Calculated properties

Calculations on Hf2ZrS6 (Cm, No. 8) (ε_[100] = +2%, uniaxial) with SOGGA yield a strain energy Es of 2.513 meV atom⁻¹ and a uniaxial stress (+ tensile, − compressive) of 1.927 GPa.

Calculations on Ir3Ga2Al (P4/mmm, No. 123) with DFT (PBEsol) yield a ρλ perpendicular to the c-axis of 20.91 10⁻¹⁶ Ω m², an out-of-plane (c-axis) ρλ product of 22.05 10⁻¹⁶ Ω m², an isotropic Poisson ratio (VRH) of 0.365, a longitudinal sound velocity vl (polycrystalline) of 4.766 km/s, a polycrystalline shear wave velocity of 2.199 km/s and an elastic-constant Debye temperature TD of 308.7 K.

With r2SCAN meta-GGA, we obtain for Sn3Pb2Si3 (P3m1, No. 156) (-0.5% biaxial strain parallel to (10-10)) a lowest zone-center optical phonon frequency (negative if imaginary) of 29.77 cm-1.

Calculations on ZnTe (P6422, No. 181) with bond-order (force field) (remark: doubtful: it relaxed to a cell whose proportions differ from the given one's by over 8%) yield a V/N of 24.6 Å³ per atom. Experimentally, ZnTe (F-43m) has a volume of 28.08 Å³/atom (diffraction).

Calculations on Ti4GaO2S (P-6m2, No. 187) with r2SCAN meta-GGA yield a V/N of 12.4 Å³ per atom.

Calculations on NaCdP (P63/mmc, No. 194) with PBEsol+D3(BJ) (remark: doubtful: it relaxed to a cell whose proportions differ from the given one's by over 8%) yield a bulk modulus B of 42 GPa.

Calculations on Ga3AlP2Sb2 (P3m1, No. 156) (ε_[11-20] = +2%, uniaxial) with optPBE-vdW yield a near-Fermi-level density of states (DOS, window half-width ≈ 0.2 eV) of 0.060 states/eV per atom, a strain energy Es of 2.521 meV atom⁻¹ and a uniaxial stress (+ tensile, − compressive) of 1.595 GPa.

With HSE06 hybrid DFT, we obtain for InGa2AlSb4 (I-4, No. 82) (remark: without LO-TO splitting) a highest phonon wavenumber at q = 0 (without LO–TO splitting) of 305 cm-1.

With GAM, we obtain for RbIrSe2 (R-3m, No. 166) an enthalpy of formation of -0.37 eV/atom.

Calculations on HfTi2SnC4 (P3m1, No. 156) with SevenNet-0 (machine-learned potential) yield a bulk modulus B of 137 GPa.

Calculations on Ga3Al2As3P2 (Cm, No. 8) with r2SCAN+D3(BJ)-ATM+SOC yield a calculated E_gap of 1.69 eV.

With HSE06 hybrid DFT, we obtain for In5NAs4 (R3m, No. 160) a near-Fermi-level density of states (DOS, window half-width ≈ 0.2 eV) of 0.046 states/eV per atom.

With HISS+SOC, we obtain for MgAu2Sn (Fm-3m, No. 225) a calculated E_gap of 0.00 eV.

With r2SCAN meta-GGA, we obtain for Li2TlGaTe4 (I-4, No. 82) (ε_[001] = +1%, uniaxial) a V/N of 32.3 Å³ per atom.

Calculations on La2Ir (Pnnm) with r2SCAN meta-GGA yield a bulk resistivity at room temperature of 76.7 micro-ohm cm.

With DFT (PBEsol), we obtain for AuIrSe2 (R-3m, No. 166) a V/N of 21.9 Å³ per atom.